HSE predicts that SrLaTa₂O₃N₃ (No. 1) has a computed electronic band gap of 2.00 eV.
r2SCAN+rVV10 predicts that the thallium barium iodide TlBa₃I₇ (No. 63) has a computed electronic band gap of 3.69 eV.
HSE predicts that Sr3Nb2O7 (I4/mmm) has a computed electronic band gap of 0.00 eV.
HSE predicts that Cs₃(SeH)Se (No. 14) has a computed electronic band gap of 2.75 eV.
HSE gives the gold hafnium oxide AuHf₇O₁₆ (No. 1) a computed electronic band gap of 1.83 eV.
HSEsol predicts that SrMg3Cd12Te16 (I-43m) has a computed electronic band gap of 1.88 eV.
r2SCAN+rVV10 gives Ge8Te7Se (R3m) a computed electronic band gap of 0.43 eV.
TASK predicts that tetragonal BaTiO₃ has a computed electronic band gap of 2.61 eV. As measured, it has a band gap of 3.2 eV (undoped).
HSE predicts that OsGe₃₂Si₃₁ (No. 215) has a computed electronic band gap of 1.15 eV.
r²SCAN gives the rubidium mercury oxide Rb₂HgO₂ (No. 139) a computed electronic band gap of 2.58 eV.
HSE predicts that the rubidium calcium hydride RbCaH₃ (No. 221) has a computed electronic band gap of 4.45 eV.
r²SCAN gives Zr2Nb2C3 (R-3m) a computed electronic band gap of 0.00 eV.
r²SCAN gives Y4Se3S (R-3m) a computed electronic band gap of 0.00 eV.
r2SCANh predicts that the magnesium mercury zinc sulfide Mg₈Hg₃ZnS₁₂ (No. 1) has a computed electronic band gap of 2.97 eV.
HSE gives KSbSe2 (P-1) a computed electronic band gap of 2.09 eV.
r2SCAN+rVV10 predicts that the cesium silver indium fluoride Cs₂AgIn₃F₁₂ (No. 166) has a computed electronic band gap of 2.49 eV.
r²SCAN gives La₃Ni₂B₂N₃ (No. 139) a computed electronic band gap of 0.00 eV. Experimentally, it has a band gap of 0 eV (a metal, no gap).
HSE gives KOCN (Ima2) a computed electronic band gap of 6.36 eV.
HSE gives the lanthanum aluminum germanide LaAl₃Ge₃ (No. 148) a computed electronic band gap of 0.00 eV.
G0W0 with spin-orbit coupling predicts that Cd₄SiSe₆ (No. 9) has a computed electronic band gap of 2.05 eV. In experiments on it, the band gap is 1.95 eV (monoclinic).
r²SCAN predicts that Mg5Nb5O17 (Pnnm) has a computed electronic band gap of 0.00 eV.
G0W0 with spin-orbit coupling gives Sr2CaWO6 (I4/m) a computed electronic band gap of 5.10 eV. Experiment gives Sr2CaWO6 (double perovskite, P21/c) a band gap of 3.51 eV (powder, optical gap quoted from earlier work).
HSE predicts that the zinc beryllium telluride ZnBeTe₂ (No. 122) has a computed electronic band gap of 2.81 eV.
HSE gives the platinum ruthenium selenide Pt₁₅RuSe₁₆ (No. 69) a computed electronic band gap of 0.91 eV.